MnSSeZn (#156) by DFT-PBE → largest atomic spin magnetic moment 4.258 Bohr magnetons
MoW (#166) by DFT-PBEsol → DOS near EF (about ±0.2 eV) 0.756 states/eV per atom, ⟨vF⟩ 6.842 10⁵ m/s
Cd2SeTe (#8), +2% biaxial strain in the (001) plane by HSE06@PBE → calculated min. direct gap 1.126 eV
AsBrHgMg (#156) by SevenNet-l3i5 (machine-learned potential) → volume 31.7 Å^3/atom
beryllium (Be) (#194), at 12 GPa by DFT-PBEsol → calculated band gap 0.00 eV; vs experimental value: Be (P63/mmc) at ambient pressure: band gap 0 eV (a metal, no gap)
Al3As4B2Sb (#8) by PET-OMat-S+D3(BJ) (machine-learned potential) → bulk modulus K 80 GPa
CuF6K2Mn (#225) by MACE-MPA-0 (machine-learned potential) → elastic constant C11 -184.2 GPa, elastic constant C12 184.5 GPa, elastic constant C44 27.65 GPa
Al5As6Ga (#25), +3% biaxial strain in the (001) plane, other dimensions held by PBE+D4 → electron effective mass 0.07 mₑ
Mo4S5Se3 (#8), -3.6% biaxial strain in the (100) plane, other dimensions held by PBE+D3(BJ) → calculated band gap 0.72 eV
C14GeSn (#115) by DFT-PBEsol → electron effective mass 0.41 mₑ
O5TiW (#107) by r2SCAN+rVV10 → volume 17.3 Å^3/atom
AgBr2Cu (#160) by DFT-PBE → volume 26.4 Å^3/atom
cubic cesium lead tribromide (#221), -3% uniaxial strain along [110] by PBE+D3(BJ) → volume 41.7 Å^3/atom; vs experimental value: unstrained CsPbBr3 (Pm-3m): volume 40.45 Å³/atom (diffraction)
GdPd9Tl2 (R-3m) by PBE+U → largest atomic spin magnetic moment 6.890 Bohr magnetons
BaO6SrZr2 (#25), -1.5% uniaxial strain along [010] by MACE-MPA-0 (machine-learned potential) → strain energy Es 2.674 meV atom⁻¹, tension-positive uniaxial stress -3.763 GPa
Co8CuMoNb2 (#115) by rev-vdW-DF2 → calculated band gap 0.00 eV